DFT results

r²SCAN gives Sc5Cu (C2/m) a magnetisation of 0.11 T and a spin polarisation at Fermi level of 8 %.
r²SCAN+rVV10 gives PaI2Br2 (Pbam, No. 55) a magnetisation of 0.059 T.
r²SCAN predicts that PaPu6O12 (R-3, No. 148) has a magnetisation of 1.16 T and a spin polarisation at Fermi level of 100 %.
r²SCAN+U+rVV10 gives TlYCrBr6 (C2, No. 5) a magnetisation of 0.15 T.
r²SCAN+rVV10 gives CoOs(NH3)6(SCN)6 (P-1, No. 2) a magnetisation of 0.023 T.
r²SCAN gives Mn2TiSe4 (Cm, No. 8) a magnetisation of 0.001 T and a spin polarisation at Fermi level of 71 %.
r²SCAN predicts that BaLa2Ni9 (R-3m) has a magnetisation of 0.098 T and a spin polarisation at Fermi level of -33 %.
r²SCAN+rVV10 predicts that RbMnTe2 (I-4m2, No. 119) has a magnetisation of 0.34 T and a spin polarisation at Fermi level of 100 %.
r²SCAN+rVV10 predicts that CoNb3Se8 (Pmm2, No. 25) has a magnetisation of 0.083 T and a spin polarisation at Fermi level of -66 %.
r²SCAN+rVV10 gives TlCr2Se4 (P2/m) a magnetisation of 0.35 T and a spin polarisation at Fermi level of 42 %.
r²SCAN+rVV10 gives Co2MnNb4Se12 (C2/m, No. 12) a magnetisation of 0.006 T and a spin polarisation at Fermi level of -50 %.
r²SCAN gives NaSrZnF6 (P312) a magnetisation of 0.088 T and a spin polarisation at Fermi level of -100 %.
r²SCAN predicts that CaLaMgZn (P4mm) has a magnetisation of 0.027 T and a spin polarisation at Fermi level of 0.0 %.
r²SCAN gives Li3CeBi2S6 (C2/m, No. 12) a magnetisation of 0.044 T.
r²SCAN predicts that Cs2Rb(CO3)2 (C2/m, No. 12) has a magnetisation of 0.055 T and a spin polarisation at Fermi level of -100 %.
r²SCAN+rVV10 predicts that NaPuSn2Cl8 (P-1, No. 2) has a magnetisation of 0.17 T.
r²SCAN gives Sr4Ca5 (I4/mmm, No. 139) a magnetisation of 0.036 T and a spin polarisation at Fermi level of -20 %.
r²SCAN+U predicts that AcInPuO6 (P-31c, No. 163) has a magnetisation of 0.16 T.
r²SCAN gives CsNa4Ag3F12 (Im-3, No. 204) a magnetisation of 0.080 T and a spin polarisation at Fermi level of 100 %.
r²SCAN predicts that Ti5RuPd4 (P4/mmm, No. 123) has a magnetisation of 0.067 T and a spin polarisation at Fermi level of 14 %.
r²SCAN predicts that Ni8RhSe8 (Fm-3m, No. 225) has a magnetisation of 0.099 T and a spin polarisation at Fermi level of 43 %.
r²SCAN predicts that Yb6Cu16Al7 (Fm-3m) has a magnetisation of 0.010 T and a spin polarisation at Fermi level of 3 %.
r²SCAN+U+rVV10 gives Na2PbVBr6 (R3) a magnetisation of 0.12 T.
r²SCAN+U gives Rb2Ni3InF12 (R-3m) a magnetisation of 0.21 T and a spin polarisation at Fermi level of 100 %.
r²SCAN+U gives KMnInF6 (P-31c) a magnetisation of 0.38 T.
r²SCAN predicts that Zr3Cu4 (I4/mmm, No. 139) has a magnetisation of 0.038 T and a spin polarisation at Fermi level of -7 %.
r²SCAN predicts that Co7Zn (Fm-3m, No. 225) has a magnetisation of 1.63 T and a spin polarisation at Fermi level of -75 %.
r²SCAN gives SrNi3 (Pmmn, No. 59) a magnetisation of 0.19 T and a spin polarisation at Fermi level of -40 %.
r²SCAN+U gives CsV4Se8O24Cl (I4) a magnetisation of 0.079 T.
r²SCAN+rVV10 gives monoclinic Cr5Te8 (C2/m, No. 12) a magnetisation of 0.51 T and a spin polarisation at Fermi level of 51 %. Experimentally, CrTe1.6 (alloy, C2/m) has a saturation moment per atom of 0.9231 μB (saturation magnetization).
r²SCAN predicts that NbMo2Cr (F-43m) has a magnetisation of 0.12 T and a spin polarisation at Fermi level of -26 %.
r²SCAN+rVV10 predicts that C14H12Co3N2O12 (P-1, No. 2) has a magnetisation of 0.089 T.